First-principles data

* w-BN [P63mc]: DD-RSH-CAM calculated lowest direct bandgap 11.17 eV; vs expt.: BN (hexagonal (h-BN), P63/mmc): smallest direct gap 6.4 eV (film, 300 K, photocurrent spectroscopy)
* Ba2SrNa [Cmmm], on the lattice of Ba2SrCa: r²SCAN DOS within ~0.2 eV of EF 1.250 states/eV per atom, ħω_p (directional average) 2.634 eV, orientation-averaged ρλ product 28.31 10⁻¹⁶ Ω m²
* orthorhombic CoPtSi₂ [Pmc2₁]: PET-OMat-S (machine-learned potential) bulk modulus K 183 GPa
* LaYV2O8 [I-4], -1% biaxial strain in the (100) plane: mBEEF calculated bandgap energy 3.18 eV
* tetragonal CsRbCd₂P₂ [P4mm], +1.6% biaxial strain in the (001) plane: r2SCAN+D4+SOC strain energy 2.847 meV/atom, avg. in-plane stress (+ = tension) 0.968 GPa
* tetragonal LaZrBi [P4/nmm]: HSE06 mean atomic volume 29.2 Å³/atom
* tetragonal MgZnO₂ [P4/mmm]: LDA calculated bandgap energy 1.62 eV; vs expt.: MgZnO2 (alloy, P63mc): band gap 4.5 eV (film)
* AcLaTl2Se3S [Pm]: PBEsol mean atomic volume 31.2 Å³/atom
* monoclinic RbKCaSnO₄ [P2/m]: PBEsol electron band mass 0.32 mₑ
* TeCl3 [Cm]: rVV10 wavenumber of the lowest-lying optical phonon at the Brillouin zone centre (negative if imaginary) 42.33 cm⁻¹
* tetragonal Mn₂Ni₃Ag [P4/mmm]: MS1 mean atomic volume 12.7 Å³/atom
* orthorhombic CClN [Pmmn], at 3 GPa: r2SCAN+D3(BJ) calculated bandgap energy 5.51 eV
* tetragonal Cs₂TaOCl₅ [I4mm]: PBEsol formation energy -1.97 eV/atom
* monoclinic Ga₄TeSeS₂ [Cm]: r2SCAN+D3(BJ) mean atomic volume 24.9 Å³/atom
* tetragonal Mg₄InSn [P4/mmm]: PET-MAD-S 1.6 (machine-learned potential) bulk modulus K 40 GPa
* rhombohedral CuGePS [R3m]: r²SCAN (remark: without LO-TO splitting) highest optical phonon frequency at Γ 408 cm⁻¹